Compound  Space group  Case  Theory  Remark  Result  observed
CeYO2Br2  P4mm  -  r²SCAN+rVV10  -  shortest Y–O distance 2.25 Å; shortest Ce–O distance 2.34 Å; shortest Ce–Br distance 3.20 Å; shortest Y–Br distance 3.22 Å  -
Ba₆Sn₂Ge  P6̄2m  119Sn Mössbauer spectrum  r2SCAN  -  Sn isomer shift relative to CaSnO₃ or SnO₂ 1.92 mm/s; quadrupole splitting ΔEQ of Sn -0.42 mm/s; electric field gradient (EFG) Vzz at tin nuclei 5.01 ×10²¹ V/m²; asymmetry parameter η of the Sn EFG tensor 0.00  -
Sc₂Ag₂C  R3̄m  -  r2SCAN  -  real permittivity ε′ at 633 nm 1.6; imaginary part of the dielectric constant at a wavelength of 633 nm 19  -
MnV₂Se₄  C2/m  -  r2SCAN  -  stiffness matrix element C11 112 GPa; stiffness matrix element C12 32.0 GPa; stiffness matrix element C13 35.8 GPa; stiffness matrix element C22 135 GPa; stiffness matrix element C23 45.0 GPa; stiffness matrix element C33 121 GPa  -
C₇H₈AgN₃O₄  P1̄  -  r²SCAN+rVV10 shifted to the HSE06 gap  -  refractive index n (λ → ∞) 1.98; high-frequency dielectric constant 3.93; real refractive index (589 nm) 2.21; birefringence in the long-wavelength limit 0.743; optical anisotropy Δn (589 nm) 1.169; lowest photon energy with direct absorption coefficient α_dir ≥ 1 μm⁻¹ 2.52 eV  -
Hf2TiPd  P4/mmm  -  r2SCAN  metallic, and in good metals electrons carry most of the heat  bulk/shear modulus ratio 2.74; longitudinal acoustic velocity 4.10 km s⁻¹; vt 2.03 km s⁻¹; average sound velocity 2.28 km s⁻¹; Debye characteristic temperature 255 K; minimum lattice thermal conductivity 0.64 W m⁻¹ K⁻¹  -
Sc₂PtAg  Fm3̄m  -  r2SCAN  -  average QTAIM charge of Sc 1.63 e; average QTAIM charge of Pt -2.18 e; average QTAIM charge of Ag -1.07 e  -
Au₂CuSn  R3m  -  r2SCAN  metallic, and in good metals electrons carry most of the heat  electronic contribution to the thermal conductivity (WF law, PBEsol, 300 K) 58 W m⁻¹ K⁻¹; bulk/shear modulus ratio 12.7; longitudinal acoustic velocity 2.97 km s⁻¹; vt 0.79 km s⁻¹; average sound velocity 0.90 km s⁻¹; Debye characteristic temperature 101 K; minimum lattice thermal conductivity 0.36 W m⁻¹ K⁻¹  -
La₄Bi₃Te  I4/mmm  -  r²SCAN+rVV10  -  shear modulus of elasticity 31.2 GPa; Young's modulus (Y) 78.8 GPa; Poisson ratio (ν) 0.26; calculated density 7.62 g cm⁻³; inverse volume compressibility 55.5 GPa; Ranganathan–Ostoja-Starzewski anisotropy index 2.0  -
CaMo₂O₇  P2₁  -  r2SCAN  -  electric field gradient (EFG) Vzz at calcium nuclei 3.22 ×10²¹ V/m²; asymmetry parameter η of the Ca EFG tensor 0.79; unsigned quadrupole coupling constant (QCC) of Ca 3.18 MHz; highest NQR transition frequency for Ca 0.636 MHz  -
NiIrVS4  Imma  -  r2SCAN  -  Ni 3d partial density of states at the Fermi level per eV per Ni atom 1.02; Ir 5d partial density of states at the Fermi level per eV per Ir atom 0.63; V 3d partial density of states at the Fermi level per eV per V atom 0.72; S 3p partial density of states at the Fermi level per eV per S atom 0.29  -
tetragonal NbRu  -  -  r2SCAN  -  dip position in the reflection spectrum 650 nm; reflectance at the local minimum of the reflection spectrum 54 %  -
Ag₂MgGeTe₄  I4̄2m  -  r²SCAN+rVV10  -  B0 45 GPa  -
La₈GeP₃Te₄  R3̄m  -  r²SCAN+rVV10  -  stiffness matrix element C11 114 GPa; stiffness matrix element C12 34.3 GPa; stiffness matrix element C13 50.4 GPa; stiffness matrix element C33 99.3 GPa; stiffness matrix element C44 54.0 GPa; stiffness matrix element C14 -21.8 GPa  -
La₄MnSn₈  Pmm2  -  r2SCAN  -  ⟨V_Bader⟩(La) 24.5 Å^3; ⟨V_Bader⟩(Mn) 16.8 Å^3; ⟨V_Bader⟩(Sn) 32.6 Å^3  -
Tl3Bi2Cl9  P321  -  r²SCAN+rVV10  -  VB1–VB2 splitting 0.77 eV  -
C₈H₇NO₃S  P2₁/m  -  r²SCAN+rVV10  -  V/N 10 Å³/atom  volume = 10.72 Å³/atom (173 K, diffraction)
Zr₆GaC₄  Cmcm  -  r2SCAN  -  ωp 2.87 eV; r.m.s. Fermi speed 4.02 ×10⁵ m/s; resistivity–mean free path product (ρλ) 26.4 ×10⁻¹⁶ Ω m²; minimum plasma frequency 1.84 eV; Drude plasma energy (maximum over directions) 3.54 eV; best-axis ρλ 18.5 ×10⁻¹⁶ Ω m²  -
La₅Cu₄GaAl₁₅  I4mm  -  r2SCAN  -  interband imaginary permittivity ε″ at 0.5 eV 74; interband imaginary permittivity ε″ at 0.75 eV 64; interband imaginary permittivity ε″ at 1 eV 45; interband imaginary permittivity ε″ at 1.25 eV 34; interband imaginary permittivity ε″ at 1.5 eV 29; interband imaginary permittivity ε″ at 2 eV 25  -
Y3Zn9Ge2  Immm  -  r2SCAN  -  electric field gradient (EFG) Vzz at germanium nuclei 8.07 ×10²¹ V/m²; asymmetry parameter η of the Ge EFG tensor 0.12; unsigned quadrupole coupling constant (QCC) of Ge 38.3 MHz; highest NQR transition frequency for Ge 6.37 MHz  -
Ba₂PdAu  P4/mmm  -  r2SCAN  -  ωp 4.31 eV; r.m.s. Fermi speed 6.73 ×10⁵ m/s; resistivity–mean free path product (ρλ) 18.0 ×10⁻¹⁶ Ω m²; minimum plasma frequency 4.29 eV; Drude plasma energy (maximum over directions) 4.35 eV; best-axis ρλ 17.2 ×10⁻¹⁶ Ω m²  -
CaHoCuSe₃  Cmcm  -  r2SCAN  -  occupation n_5d per Ho atom 2.0; occupation n_3d per Cu atom 9.8; centroid of the occupied Cu 3d PDOS (E_VBM = 0) -2.04 eV; occupation n_4p per Se atom 4.9; centroid of the occupied Se 4p PDOS (E_VBM = 0) -2.93 eV  -
Mg₃In₂Se₆  R3  -  r²SCAN+rVV10  -  formation enthalpy -1.1 eV/atom  -
Rb₃NaAg₂H₆  P3̄m1  -  r2SCAN  -  average QTAIM charge of Rb 0.79 e; average QTAIM charge of Na 0.85 e; average QTAIM charge of Ag -0.03 e; average QTAIM charge of H -0.53 e  -
Ba₃TiMoO₈  R3m  -  r²SCAN shifted to the HSE06 gap  -  refractive index n (λ → ∞) 1.94; high-frequency dielectric constant 3.78; real refractive index (589 nm) 1.98; birefringence in the long-wavelength limit 0.023; optical anisotropy Δn (589 nm) 0.025; V-number 34  -
Rb2PdI2Br4  I4/mmm  -  r²SCAN+rVV10  -  CBM effective mass 0.16 m0  -
Sr2LaZn9  R-3m  -  r2SCAN  -  unscreened Drude plasma frequency ħω_p 4.25 eV; smallest eigenvalue of the unscreened plasma frequency tensor 3.80 eV; lowest plasmon frequency 11.53 eV; negative of the ratio of the real to the imaginary part of the permittivity at 633 nm 1.0; solar absorptivity of the opaque material 30 %; visible transmittance T_vis at a film thickness of 10 nm 30 %  -
MgPd₂PtO₆  Cmmm  -  r2SCAN  -  theoretical energy gap 0.1 eV  -
C₆H₁₂Cl₆N₈O₂P₆  P1̄  -  r²SCAN+rVV10  -  mh* at 13° from [111] 8.2 m0; mh* at 7° from [111̄] 26 m0; mh* at 12° from [11̄0] 35 m0  -
Hg₂Pt₃O₈  R3̄m  -  HSE06  -  theoretical energy gap 2.2 eV  -
Rb2AgCu2Cl6  C2/m  -  HSE06  -  theoretical energy gap 0.0 eV  -
C₁₀H₁₇Cl₃CuN₄O  P1̄  -  r²SCAN+rVV10  -  shortest H–Cl distance 2.10 Å; shortest Cu–Cl distance 2.27 Å  -